Computed values

trigonal VAlSb (#151); PBE; V/N 17.1 Å³/atom
Pd2Au (Cmcm), (001) surface, 9.9 Å film; PBEsol; average distance from each atom to its closest neighbor 2.749 Å; extent of the slab's atomic coordinates along the surface normal 7.963 Å; closest atom–atom distance 2.728 Å
monoclinic HfCoNiSi$_{2}$ (#12), Zn at the Co position (Zn$_{\mathrm{Co}}$), site fraction 1/6; r²SCAN; DOS within ~0.4 eV of E$_{F}$ 0.433 states/eV per atom; spin polarisation in the vicinity of the Fermi level -1.22 %; maximum spin magnetic moment on a single atom 0.773 μ_B
ilmenite-type NaNbO$_{3}$ (#148); PBEsol; a-axis length 5.331 Å; cell length c 15.61 Å; vs observed: a = 5.335, c = 15.611 Å (diffraction)
monoclinic SnPtS$_{4}$ (#12), freestanding sheet, 1-layer; rev-vdW-DF2; electron affinity χ 5.09 eV
zinc-blende Sn$_{0.5}$Si$_{0.5}$; SCAN; V/N 27.3 Å³/atom
CuGaO$_{2}$, F at the O position (F$_{\mathrm{O}}$) (site 3 of 4) in a sheet, doped with 25% fluorine; PBEsol; DOS within ~0.4 eV of E$_{F}$ 0.283 states/eV per atom
orthorhombic Nb$_{3}$HfO$_{8}$ (#71), F at the O position (F$_{\mathrm{O}}$) (site 3 of 5), site fraction 1/16; r²SCAN; DOS within ~0.4 eV of E$_{F}$ 0.271 states/eV per atom
trigonal Pt$_{2}$Ga$_{3}$ (#164), (0001)-oriented surface, 5.3-Å-thick slab; PBE (remark: doubtful: it includes the strain energy of another functional's geometry); E$_{surf}$ 0.89 J m⁻²
C15 YIr$_{2}$ (#227), neutral Ir antisite on the Y site (Ir$_{\mathrm{Y}}$), 24-atom simulation cell; r²SCAN; DOS within ~0.4 eV of E$_{F}$ 0.811 states/eV per atom
orthorhombic Ta$_{4}$Mo$_{2}$SiCN$_{4}$ (#44); PBE; V/N 12.5 Å³/atom
orthorhombic TiIrO$_{4}$ (#65), (1 0 0)-oriented surface, 6.4-Å-thick slab; LDA; E$_{surf}$ 1.53 J m⁻²